HSE06 gives Ga3Al2N5 [I-4m2] a volume per atom of 11.0 Å3/atom. r2SCAN+SOC gives glaserite-type K3ScV2O8 a volume per atom of 15.2 Å3/atom. Experiment gives K3ScV2O8 (P-3m1) a volume of 15.36 Å³/atom (293 K, diffraction). rSCAN gives L12 PdCu3 [Pm-3m] (at 1.5 GPa) a volume per atom of 12.3 Å3/atom. Experiment gives PdCu3 (Pm-3m) at ambient pressure a volume of 12.56 Å³/atom (diffraction). SevenNet-l3i5 (machine-learned potential) gives MgNiIn [I4mm] a volume per atom of 16.8 Å3/atom. PBEsol predicts that monoclinic SrCa2In2As4 [C2/m] has a volume per atom of 28.3 Å3/atom. MS1 predicts that NaSr2LaSe4 [P2/m] has a volume per atom of 29.9 Å3/atom. HSE06 predicts that Cr6PdPtN2 [Fm-3m] has a volume per atom of 10.9 Å3/atom. HSE06+D3 gives rhombohedral hafnium diselenide [R-3m] a volume per atom of 26.2 Å3/atom. MACE-MPA-0 (machine-learned potential) gives Li2GaAlO4 [I-4] a volume per atom of 10.9 Å3/atom. PBEsol gives orthorhombic Zr2TiPt3GeSi2 [Imm2] a volume per atom of 18.2 Å3/atom. LDA gives trigonal ZrW2S2Se4 [P-3m1] a volume per atom of 19.4 Å3/atom. HSE06 predicts that orthorhombic Hg7Cu [Fmmm] has a volume per atom of 23.1 Å3/atom. HISS predicts that rhombohedral ordered Cd0.2Zn0.8Se0.2Te0.8 [R3m] (under biaxial strain of -1.2% in the (10-10) plane) has a volume per atom of 28.1 Å3/atom. PET-MAD-S 1.6 (machine-learned potential) gives ScInAl2N4 [P-4m2] (+2.4% biaxial strain in the (100) plane) a volume per atom of 13.0 Å3/atom. TM predicts that zinc-blende mercury telluride (under uniaxial strain of -1% in the [110] direction) has a volume per atom of 34.7 Å3/atom. Measurements on unstrained HgTe (F-43m) find a volume of 34.01 Å³/atom (diffraction). MACE-MPA-0 (machine-learned potential) predicts that tetragonal CeCo2P2 [I4/mmm] has a volume per atom of 14.3 Å3/atom. PET-MAD-S 1.6+D3(BJ) (machine-learned potential) gives orthorhombic K2MgH3F [Immm] (at 6 GPa) a volume per atom of 13.0 Å3/atom. PBEsol gives rhombohedral sodium lutetium sulfide [R-3m] a volume per atom of 21.1 Å3/atom. In the lab, it shows a volume of 21.49 Å³/atom (293 K, diffraction). MACE-MPA-0 (machine-learned potential) gives monoclinic Ti2MoC [C2/m] a volume per atom of 13.3 Å3/atom. HSE03 predicts that cubic Nb6RhAu [Pm-3] has a volume per atom of 17.2 Å3/atom. PET-OMAD-S (machine-learned potential) predicts that ZnPb3Sn2Te6 [C2/m] has a volume per atom of 30.7 Å3/atom. LDA gives 4H-SnS2 [P63mc] (at 3 GPa) a volume per atom of 20.2 Å3/atom. MACE-MPA-0 (machine-learned potential) gives NaBaLaBr6 [P3] a volume per atom of 31.3 Å3/atom. LDA predicts that Ti2TaMo3 [Cmmm] (+2% uniaxial strain along [100]) has a volume per atom of 15.4 Å3/atom. HSE06 predicts that cubic RuCuP [F-43m] has a volume per atom of 13.3 Å3/atom. r2SCAN+SOC predicts that cubic platinum [Fm-3m] (under biaxial strain of -0.5% in the (110) plane) has a volume per atom of 15.3 Å3/atom. When unstrained Pt (Fm-3m) is measured, the volume is 15.08 Å³/atom (diffraction). PBEsol predicts that orthorhombic In4BAs5 [Imm2] has a volume per atom of 24.7 Å3/atom. r2SCAN predicts that orthorhombic MgCdZnO3 [Imm2] has a volume per atom of 13.2 Å3/atom. PBEsol gives rhombohedral RbCO3 [R-3c] a volume per atom of 20.0 Å3/atom. Measurements on RbCO3 (P21/c) find a volume of 15.37 Å³/atom (diffraction). PBEsol gives rhombohedral CoNi [R-3m] a volume per atom of 10.4 Å3/atom. LDA predicts that rhombohedral Ir2Cu2Pd [R-3m] has a volume per atom of 12.9 Å3/atom. LDA predicts that rhombohedral NaBiSe2 [R-3m] has a volume per atom of 25.4 Å3/atom.